## tetragonal Cd5SSe4 (space group I-4)
Stillinger-Weber (force field) results
G_Hill: 33.05 GPa
VRH Young's modulus: 82.60 GPa
elastic tensor component C11: 94.95 GPa
elastic tensor component C12: 33.07 GPa
elastic tensor component C13: 36.86 GPa
elastic tensor component C33: 91.19 GPa

## C49 zirconium disilicide
DFT-LDA results
density of states N(E) averaged over approximately EF ± 0.2 eV: 0.221 states/eV per atom

## rhombohedral Zr2InAs (space group R3m)
r2SCAN meta-GGA results
lowest optical-branch frequency at the BZ center (negative for an imaginary mode): 78.67 1/cm

## hexagonal CuGeNS (space group P63mc)
DFT (PBEsol) results
density of states N(E) averaged over approximately EF ± 0.2 eV: 0.185 states/eV per atom

## TaNi6Tl (space group P4/mmm)
r2SCAN meta-GGA results
density of states N(E) averaged over approximately EF ± 0.2 eV: 0.197 states/eV per atom

## YCuOSe (space group P4/nmm), at 10 GPa
DFT (PBEsol) results
average volume per atom: 14.5 Å3/atom

## rhombohedral Y2FeZnO6 (space group R-3), in the unit cell of La2FeZnO6
r2SCAN meta-GGA results
remark: doubtful; without LO-TO splitting
highest phonon wavenumber at q = 0 (without LO–TO splitting): 594 1/cm

## orthorhombic CoPt2Cu (space group Pmmm)
DFT (PBEsol) results
compression modulus: 240 GPa

## In4Al3Sb6As (space group R3m)
PBEsol+D3(BJ) results
remark: doubtful: it includes the strain energy of another functional's geometry
formation energy: 0.01 eV atom⁻¹

## Cd3InGa2Sb3S3 (space group Cm)
r²SCAN+D3(BJ) results
remark: doubtful: it includes the strain energy of another functional's geometry
formation energy: -0.49 eV atom⁻¹

## monoclinic Rb2SeBr4I2 (space group C2/m)
optB88-vdW results
remark: doubtful
electron band mass: 0.32 m0

## Mg3Te2S (space group Cc), -1.5% biaxial strain in the (001) plane
DFT (PBEsol) results
E_strained − E_unstrained: 3.045 meV/atom
mean in-plane stress (negative in compression): -1.125 GPa

## Cs2RbZn3H9 (space group R-3m)
DFT (PBEsol) results
compression modulus: 34 GPa

## ZrGa2Si (space group P4/mmm)
DFT (PBEsol) results
average volume per atom: 16.4 Å3/atom

## tetragonal Ge5C3 (space group I-42m)
GFN1-xTB (tight binding) results
electron band mass: 0.14 m0

## trigonal MgCd2SeTe2 (space group P3m1)
PET-OMAD-S (machine-learned potential) results
average volume per atom: 31.6 Å3/atom

## tetragonal IrPtAl2 (space group P4/mmm)
HSE06 hybrid DFT results
compression modulus: 231 GPa

## HfTaNi2Ge4 (space group P4mm)
PET-OMat-S (machine-learned potential) results
remark: without LO-TO splitting
highest phonon wavenumber at q = 0 (without LO–TO splitting): 265 1/cm

## Cd2Hg3STe4 (space group Cm), -0.8% uniaxial strain along [010]
PBEsol+D3(BJ) results
calculated Eg: 0.00 eV

## SrMg2Sn2 (space group I4/mmm)
r2SCAN meta-GGA results
lowest optical-branch frequency at the BZ center (negative for an imaginary mode): 48.62 1/cm

## trigonal W2Ta2S7Se (space group P3m1)
rVV10 results
lowest optical-branch frequency at the BZ center (negative for an imaginary mode): 13.67 1/cm

## hexagonal ScAgO2 (space group P63/mmc)
HSE06 hybrid DFT results
calculated Eg: 3.52 eV
experiment: ScAgO2 (R-3m): optical gap 3.8 eV (powder, diffuse reflectance)

## cubic Hf2RuRh (space group Fm-3m)
DFT (PBEsol) results
density of states N(E) averaged over approximately EF ± 0.2 eV: 0.741 states/eV per atom
average Fermi velocity: 4.103 10⁵ m/s
Drude ħω_p (rms average over x, y and z): 5.434 eV
product of resistivity and electron mean free path, averaged over directions: 8.968 10⁻¹⁶ Ω m²

## monoclinic Ca2Os2Ge2C (space group C2/m), applied [010]–[001] shear of +1.2%
DFT-LDA results
density of states N(E) averaged over approximately EF ± 0.2 eV: 0.347 states/eV per atom